DFT results

Task: estimate the r2SCAN+D3(BJ) result for Si substituting for B (site 1 of 2) in AlB2P3 (P3m1) (1 in 8).
Answer: calculated largest energy gap near the Fermi level 0.321 eV and calculated HOMO-LUMO gap 0.000 eV

Q: What does SevenNet-l3i5 (machine-learned potential) give for the (110) surface plane of BaFe2S3 (Cmcm) (thickness t = 13.5 Å)?
A: The γ_surf is 0.18 J/m^2.

Q: What does DFT (PBE) give for Ga_Si in ordered TaSi0.5Ge0.5 (Imm2) (1 out of 8)?
A: The ΔE_sub is 0.32 eV.

Task: estimate the HSE06 hybrid DFT result for an isolated sheet of WSSe (P-3m1) (1 layer thick) (remark: doubtful).
Answer: conduction band minimum below the vacuum level 3.77 eV

Q: What does PET-MAD-S 1.6 (machine-learned potential) give for Na2PdI2Br4 (I4/mmm)?
A: The atomic volume is 31.4 Å3/atom.

Q: What does PBE+D3(BJ) give for ordered GaAs0.75P0.25 (P-43m)?
A: The atomic volume is 22.5 Å3/atom.

Q: What does DFT (PBE) give for neutral Va_Sc in YScInN3 (Pmmm) (24-atom supercell)?
A: The largest atomic spin magnetic moment is 0.202 Bohr magnetons.

Task: estimate the r2SCAN meta-GGA result for a neutral Ge vacancy (site 5 of 6) in SnGe3 (P3m1) (32-atom cell, Ge-rich) (remark: doubtful: a label or description may not fit the structure that was computed).
Answer: defect formation enthalpy ΔHf 2.11 eV

Q: What does MACE-MPA-0 (machine-learned potential) give for Ca2SnHfO6 (P4mm)?
A: The atomic volume is 13.9 Å3/atom.

Task: estimate the PBE+D3(BJ) result for antimony trisulfide (C2/m).
Answer: atomic volume 23.7 Å3/atom
Experimentally, Sb2S3 (Pnma) has a volume of 24.41 Å³/atom (diffraction).

Task: estimate the PBE0@PBE result for HfSnO4 (P2_1/m).
Answer: calculated direct gap Eg,dir 5.009 eV

Task: estimate the DFT (PBE) result for the (001) surface plane of BC8 silicon (H-terminated 6.7 Å slab).
Answer: z_max − z_min of the non-H nuclei in the slab 4.487 Å and minimum pair distance r_min (H atoms omitted) 2.319 Å